Computed values

* A15 V3Au in Pm-3n: MACE-MPA-0 (machine-learned potential) average volume per atom 14.6 Å³/atom [lab value: V3Au (Pm-3m): volume 15.57 Å³/atom (diffraction)]
* K2NiF4-type RuBa₂O₄, -1% uniaxial strain along [100]: GGA-PBEsol average volume per atom 14.8 Å³/atom
* AlTaTi₂C₂ in P6₃/mmc, -3.6% biaxial strain in the (0001) plane: GGA-PBEsol average volume per atom 12.1 Å³/atom
* Pd₂BaSb₂ in P4/mmm: r²SCAN average volume per atom 25.9 Å³/atom
* B2 CuPd: DFT-LDA average volume per atom 12.6 Å³/atom [lab value: volume 13.34 Å³/atom (diffraction)]
* Ba2VRuO6 in P4/mmm: GGA-PBE average volume per atom 12.8 Å³/atom
* HfSiO₄ in R3̄m: GGA-PBE average volume per atom 22.7 Å³/atom [lab value: HfSiO4 (I41/amd): volume 10.73 Å³/atom (diffraction)]
* ordered PbS₀.₅Se₀.₅ in P4/mmm, +2% uniaxial strain along [001]: BLYP average volume per atom 30.9 Å³/atom
* ZnSiO₃ in Imm2, +1.2% biaxial strain in the (100) plane: rigid-ion Morse (force field) average volume per atom 9.2 Å³/atom [lab value: unstrained ZnSiO3 (C2/c): volume 11.05 Å³/atom (diffraction)]
* 2H-SnS₂, +3% biaxial strain in the (0001) plane: r2SCAN+D3(BJ) average volume per atom 23.7 Å³/atom
* Sn₃In₅Cu₃Sb in Amm2, +0.8% uniaxial strain along [010]: GGA-PBEsol average volume per atom 23.3 Å³/atom
* ordered Sn₀.₂Si₀.₈C in R3m, +1% biaxial strain in the (10-10) plane: DFT-LDA average volume per atom 11.4 Å³/atom
* W3VSi8 in P2/m: GGA-PBEsol average volume per atom 13.2 Å³/atom
* ordered Ge₀.₇₅Si₀.₂₅ in C2/m, -3% biaxial strain in the (001) plane: GGA-PBEsol average volume per atom 21.3 Å³/atom
* ZnNi₄O₅ in Immm: GGA-PBE average volume per atom 9.6 Å³/atom
* CrCo2BSb in Cmcm: GGA-PBE average volume per atom 12.6 Å³/atom
* Ga₁₀PdGd₂ in I4/mmm: PBE+U average volume per atom 19.6 Å³/atom
* cinnabar-type HgTe, +2.25% biaxial strain in the (0001) plane: GGA-PBE average volume per atom 34.2 Å³/atom [lab value: unstrained HgTe (F-43m): volume 33.85 Å³/atom (diffraction)]
* wurtzite GaSb in P6₃mc: GGA-PBEsol average volume per atom 28.5 Å³/atom
* ordered Ge₀.₅Sn₀.₅O₂ in Cmmm: rigid-ion Morse (force field) average volume per atom 10.6 Å³/atom
* TbAs in Fm3̄m, +1% uniaxial strain along [110]: GGA-PBEsol average volume per atom 24.0 Å³/atom [lab value: unstrained TbAs (Fm-3m): volume 24.73 Å³/atom (diffraction)]
* PtGeSb2Te5 in P3m1, -1.5% biaxial strain in the (0001) plane: rev-vdW-DF2 average volume per atom 27.9 Å³/atom
* ordered Sc₁.₅Ga₀.₅YN₃ in R3: PET-OMAD-S (machine-learned potential) average volume per atom 14.0 Å³/atom
* TaHfSi₃Ge in Cm: GGA-PBEsol average volume per atom 15.6 Å³/atom